At the GGA-PBEsol level, Tl2PbSnI6 (P4/mmm) (remark: doubtful: it includes the strain energy of another functional's geometry) shows a formation energy from the elements of -0.58 eV/atom.

According to MACE-MPA-0 (machine-learned potential), ZrGeO$_4$ (#14) has a formation energy from the elements of -2.56 eV/atom.

At the DFT-LDA level, La$_5$Pb$_3$C (#193) (remark: doubtful: it includes the strain energy of another functional's geometry) shows a formation energy from the elements of -0.53 eV/atom.

At the GGA-PBEsol level, ordered Ga$_{0.875}$Al$_{0.125}$As (#6) shows a formation energy from the elements of -0.32 eV/atom.

At the MACE-MPA-0 (machine-learned potential) level, Ga7N3As3P (R3m) shows a formation energy from the elements of -0.16 eV/atom.

According to r²SCAN, ScSn$_2$TaO$_6$ (#38) has a formation energy from the elements of -2.54 eV/atom.

At the r²SCAN level, PtNi4Al5 (P4/mmm) shows a formation energy from the elements of -0.75 eV/atom.

According to GGA-PBEsol, TaNb3P4 (Cc) (Cc order with 38% unlike pairs) has a formation energy from the elements of -1.09 eV/atom.

At the PBE+D3 level, alpha-LiAlO$_2$ (remark: doubtful: it includes the strain energy of another functional's geometry) shows a formation energy from the elements of -2.87 eV/atom. Experimentally, LiAlO2 (P41212) has a formation enthalpy of -1190 kJ/mol (298 K, Kubaschewski's thermochemical tables).

At the PBE+U level, Sr$_2$FeVO$_6$ (#87) shows a formation energy from the elements of -2.67 eV/atom.

At the PET-OMat-S+D3(BJ) (machine-learned potential) level, CaI$_2$ (#58) shows a formation energy from the elements of -1.91 eV/atom. As measured, CaI2 (P-3m1) has a formation enthalpy of -127.8 kcal/mol.

According to r²SCAN, Pb$_2$HfTiO$_6$ (#123) (remark: doubtful: it includes the strain energy of another functional's geometry) has a formation energy from the elements of -2.68 eV/atom.